Calculated properties

- AlB2-type TaB2 in P6/mmm, -1% biaxial strain in the (11-20) plane: r²SCAN (remark: without LO-TO splitting) highest Γ-point phonon frequency 838 cm^-1
- Sc2AlN3 in I4/mmm: revPBE directional harmonic mean hole mass ⟨1/mh*⟩⁻¹ 0.343 m0
- MoAg in No. 51: GGA-PBEsol average volume per atom 15.8 Å³/atom
- zinc-blende GaAs in F-43m, at 6 GPa: r²SCAN calculated lowest direct bandgap 1.513 eV; vs expt.: GaAs (F-43m) at ambient pressure: band gap = 1.4 eV (300 K)
- ordered Mg0.5Zn0.5O in No. 123, (110)-plane biaxial strain: +0.8%: PET-MAD-S 1.6 (machine-learned potential) lattice thermal conductivity at 300 K, averaged over x, y and z 15.38 W/mK, phonon thermal conductivity perpendicular to the c-axis at 300 K 16.85 W/mK, phonon thermal conductivity along the c-axis at 300 K 12.44 W/mK, lattice thermal conductivity (κxx + κyy + κzz)/3 at 300 K with one isotope per element 15.75 W/mK
- TiAgGa2 in No. 187: PET-OMat-S (machine-learned potential) G_VRH 51.88 GPa, E_Hill 131.5 GPa, c11 144.0 GPa, c12 62.02 GPa, c13 64.37 GPa, c33 182.9 GPa
- sodium antimony hexafluoride (NaSbF6) in No. 225, -1.5% [111] uniaxial strain: LDA (remark: doubtful) directional harmonic mean hole mass ⟨1/mh*⟩⁻¹ 4.203 m0
- ScGaAlN3 in No. 156: GGA-PBEsol bulk modulus B0 232 GPa
- B1 lead monosulfide: LDA average volume per atom 24.5 Å³/atom; vs expt.: volume = 25.98 Å³/atom (200 K, diffraction)
- ordered AlP0.5As0.5 in No. 156, (11-20)-plane biaxial strain: +2.4%: GW (G₀W₀@PBE) calculated Eg 2.05 eV
- LiH in Fm-3m: GGA-PBEsol c44 48.33 GPa, VRH Poisson's ratio 0.069, longitudinal sound speed in the polycrystalline material 10.75 km/s, vt (polycrystal) 7.314 km/s, Debye temperature from elastic constants 1193 K; vs expt.: C44 = 42.4 GPa (single crystal, ultrasonic sound velocity), Poisson's ratio = 0.08 (polycrystal, 298 K, 7Li isotope, ultrasound), longitudinal speed of sound = 10.67 km/s (polycrystal, 298 K, 6Li isotope, ultrasound), transverse speed of sound = 7.18 km/s (polycrystal, 298 K, 6Li isotope, ultrasound), Debye temperature = 1190 K (calorimetric, 7Li isotope, low-temperature value)
- InAl3As4 in P-43m: GGA-PBEsol E_f -0.37 eV per atom
- PtSn2 in No. 225, keeping the PtAl2 lattice: GGA-PBE density of electronic states g(E) within roughly 0.2 eV on either side of the Fermi level 0.278 states/eV per atom, average electron speed at the Fermi level 7.594 10⁵ m/s
- TaIr2Al in P4/mmm: GGA-PBEsol electrical resistivity at 300 K 7.7 μΩ-cm
- cubic barium difluoride in No. 225, -3% (111) biaxial strain, out-of-plane dimension fixed: WC E(ε) − E(0) 16.82 meV per atom, direction-averaged in-plane stress σip (positive for tension) -4.897 GPa
- YNi2Si2 in No. 139, keeping the YPd2Si2 lattice: LDA density of electronic states g(E) within roughly 0.2 eV on either side of the Fermi level 0.668 states/eV per atom